When ThSbTe (P4/nmm) is calculated with SevenNet-0 (machine-learned potential), the shear modulus (Hill average) is 20.41 GPa, the Young's modulus (Hill average) is 55.35 GPa, the elastic constant C11 is 81.48 GPa, the elastic constant C12 is 61.43 GPa, the elastic constant C13 is 47.79 GPa and the elastic constant C33 is 98.42 GPa.

When Zn7HgSe6Te2 (Amm2) is calculated with PET-OMAD-S (machine-learned potential), the formation energy is -0.5 eV/atom.

When CrB-type vanadium monoboride (-0.75% (001) biaxial strain) is calculated with WC, the density of states within about 0.2 eV of the Fermi level is 0.298 states/eV per atom and the mean Fermi velocity is 3.949 10⁵ m/s.

When ordered In0.5Al0.5N (P3m1) (-1% (0001) biaxial strain) is calculated with PBE, the strain normal to the (0001) plane is 0.536 %.

We ran PBEsol on tantalum vanadium oxide (TaVO5) (I4mm) and found that its volume is 17 Å³/atom. As measured, TaVO5 (Pnma) has a volume of 16.19 Å³/atom (diffraction).

We ran vdW-DF2 on intermetallic Li2ScTa (Pmm2) (+1.5% [100] uniaxial strain, lateral dimensions fixed) and found that its mean Fermi velocity is 2.773 10⁵ m/s, its energy relative to the unstrained cell is 2.060 meV/atom and its uniaxial stress, positive in tension is 1.710 GPa.

We ran SevenNet-0 (machine-learned potential) on zirconium iron germanide (Zr2Fe3Ge) (P63/mmc) (ε_[0001] = +3%, uniaxial) and found that its volume is 15 Å³/atom.

When intermetallic NiFe (P-6m2) is calculated with LDA, the computed band gap is 0.0 eV.